Crystal	Space group	System	experiment	Functional	Remark	Computed minimum direct energy gap [eV]
GaAlN2	P3m1	+3% biaxial strain in the (0001) plane	-	PBE+D3(BJ)	-	2.475
ordered In₀.₅Al₀.₅N	Cm	uniaxial strain ∥ [010]: +3.6%	In0.5Al0.5N (alloy, wurtzite, P63mc): optical gap = 2.56 eV (film, sputtered on sapphire, degenerate n-type 10^20-10^21 cm-3, Burstein-Moss shifted)	HSE06@PBE	-	2.176
arsenic(V) fluoride	I4/m	under biaxial strain of +0.8% in the (001) plane	-	PBE+D3(BJ)	-	3.774
Br₃Li₆N	Fm3̄m	-	-	HSE06@PBE	-	3.550
antimony sulfide bromide	Pnma	-	optical gap = 2.2 eV (approximate, light absorption)	HSE06@PBE	-	2.544
copper(I) gallium oxide	Cmc2₁	under an applied pressure of 5 GPa	CuGaO2 (Pna21): optical gap = 1.47 eV (at an unstated temperature, by diffuse reflectance, on a powder)	PBEsol+U	doubtful: the gap is so narrow that the bands may be crossed or inverted	0.152
indium aluminum oxide InAlO₃	R3	under biaxial strain of -1% in the (0001) plane	-	PBEsol+D3	-	2.778
aluminum indium gallium oxide Al₂InGaO₆	P6̄m2	-	-	GGA-PBEsol	-	2.077
lithium barium phosphide LiBaP	P6̄2m	+2.4% biaxial (0001) strain at constant perpendicular cell length	-	PBE+D3(BJ)	-	0.747
ordered W₀.₂₅Mo₀.₇₅Te₂	Pmm2	under biaxial strain of -1% in the (010) plane	-	HSE06@PBE	-	1.230
dipotassium triselenide	Pnma	lattice parameters set to K₂Te₃ values	-	HSE06@PBE	-	1.970
Cd₂SeTe₃Zn₂	C2	-	-	GGA-PBE	-	0.917